When P-Ti3AlC is calculated with DFT (r2SCAN), the energy of formation is -0.7 eV/atom.
When tetragonal Ca2ScNbO6 (space group I4/m) is calculated with SevenNet-l3i5 (machine-learned potential), the lowest optical phonon at the zone centre (negative if imaginary) is -155.7 cm⁻¹.
We ran PET-MAD-S 1.6 (machine-learned potential) on trigonal HfSiC2 (space group P3m1) and found that its lowest optical phonon at the zone centre (negative if imaginary) is 48.69 cm⁻¹.
We ran SevenNet-l3i5 (machine-learned potential) on tetragonal LaAlGa2S6 (space group P4/mmm) and found that its elastic constant C11 is 36.71 GPa, its elastic constant C12 is 103.6 GPa, its elastic constant C13 is 58.03 GPa, its elastic constant C33 is 94.61 GPa and its elastic constant C44 is 0.20 GPa.
When a sheet of MoTe2 (+6% biaxial strain in its plane) is calculated with PW91, the ionization energy is 5.1 eV.
We ran SevenNet-0 (machine-learned potential) on Li2SnF6 (space group P-31m) (+0.5% uniaxial strain along [11-20]) and found that its energy relative to the unstrained cell is 0.065 meV/atom and its uniaxial stress, positive in tension is 0.368 GPa.
We ran DFT (PBE) on CoSbO4 (space group I-4m2) (+1.6% biaxial strain in the (100) plane) and found that its lattice constant c is 9.489 Å, its density is 5.525 g/cm³, its mean distance to the nearest neighbour is 1.948 Å, its shortest distance from Co to its first shell of neighbours is 1.905 Å, its longest distance from Co to its first shell of neighbours is 2.023 Å and its strain normal to the (100) plane is -0.697 %.
We ran DFT (r2SCAN) on monoclinic Mo3Ru3P2 (space group Pm) (at a pressure of 6 GPa) and found that its density of states within about 0.2 eV of the Fermi level is 0.691 states/eV per atom.
When InGaP2 (space group P-4m2) (on the lattice of InGaAs2) is calculated with DFT (PBE) (remark: without LO-TO splitting), the top optical phonon is 279 cm-1. In the lab, unstrained InGaP2 (alloy, F-43m) shows a highest zone-centre phonon of 372 cm⁻¹ (infrared transmission).
We ran rigid-ion Morse (force field) on tetragonal MgZnO2 (space group P-4m2) and found that its bulk modulus is 136 GPa.
We ran DFT-LDA on orthorhombic FeCo3 (space group Cmmm) ((001)-plane biaxial strain: -2.4%) (remark: doubtful) and found that its energy relative to the unstrained cell is -2.603 meV/atom and its mean in-plane stress, positive in tension is -10.27 GPa.
When tetragonal Ba2InVO6 (space group P4/mmm) is calculated with DFT (PBEsol), the elastic constant C33 is 233.8 GPa, the elastic constant C44 is 78.05 GPa, the Poisson's ratio (Hill average) is 0.256, the longitudinal speed of sound in a polycrystal is 6.131 km/s, the transverse speed of sound in a polycrystal is 3.511 km/s and the elastic Debye temperature is 488.9 K.
We ran PBE+D3(BJ) on rhombohedral WMoS4 (space group R3m) ((0001)-plane biaxial strain: +1%) and found that its mean electron mass is 0.66 m_e.
When InGaAlP3 (space group P3m1) (-2% biaxial strain in the (0001) plane) is calculated with DFT (PBE), the strain normal to the (0001) plane is 1.012 %.
We ran HSE06@PBE on a sheet of BiSb3Se2Te4 (+1% uniaxial strain along a shortest lattice vector) and found that its calculated band gap is 1.0 eV.
When orthorhombic Hf3Ni2Si3 (space group Cmcm) ((001)-plane biaxial strain: -3%) is calculated with PET-OMat-S (machine-learned potential), the energy relative to the unstrained cell is 28.68 meV/atom and the mean in-plane stress, positive in tension is -10.51 GPa.